Q: What does DFT-r2SCAN give for Sn2SSe (space group Pmn2_1, no. 31)?
A: The calculated Eg is 0.94 eV.

In experiments on bulk BN (cubic, F-43m), the band gap is 6.4 eV.
Task: estimate the HSEsol result for the (110) face of zincblende BN (film 6.4 angstroms in thickness).
Answer: calculated Eg 3.60 eV

Measurements on Al0.5In0.5P (alloy, F-43m) find a smallest direct gap of 2.61 eV (film, 6e+17 carriers per cm³, p-type cladding layer in laser structure, photoreflectance).
Q: What does HSE06@PBE give for the (11-20) face of CuPt-ordered InAlP2 (film 8.1 angstroms in thickness)?
A: The calculated Eg is 2.17 eV.

When Mn2AlB2 (Cmmm) is measured, the band gap is 0 eV (metallic, no gap).
Q: What does DFT-r2SCAN give for Mn2AlB2 MAB phase?
A: The calculated Eg is 0.00 eV.

Task: estimate the DFT-r2SCAN result for the (001) face of YGe3 (space group Cmcm, no. 63) (film 9.7 angstroms in thickness).
Answer: calculated Eg 0.00 eV

Experimentally, bulk MgGeO3 (Pbca) has an optical gap of 5.68 eV (polycrystal, 295 K, diffuse reflectance).
Q: What does DFT-PBEsol give for the (11-20) face of MgGeO3 ilmenite (film 5.0 angstroms in thickness)?
A: The calculated Eg is 2.67 eV.

Measurements on Mg0.5Zn0.5O (alloy) find a band gap of 4.5 eV (film, metastable solid solution).
Task: estimate the HSE06@PBE result for the (11-20) face of MgZnO2 (space group R-3m, no. 166) (film 4.5 angstroms in thickness).
Answer: calculated Eg 1.94 eV

Task: estimate the HSE06@PBE result for the (001) surface of ferruccite (NaBF4) (space group Cmcm) (6.9 Å film).
Answer: calculated Eg 9.97 eV

Task: estimate the DFT-PBE result for the (100) face of Ti3VCN (space group Imm2, no. 44) (film 8.1 angstroms in thickness).
Answer: calculated Eg 0.00 eV

Q: What does DFT-PBEsol give for YMn6Si4Ge2 (space group P6/mmm)?
A: The calculated Eg is 0.00 eV.

Task: estimate the HSE06@PBE result for Ba2F2ICl (space group P4mm, no. 99).
Answer: calculated Eg 5.49 eV

Measurements on bulk Ga2S3 (Cc) find a band gap of 2.8 eV.
Task: estimate the DFT-PBE result for the (11-20) face of Ga2S3 (space group R-3c, no. 167) (film 12.4 angstroms in thickness).
Answer: calculated Eg 1.24 eV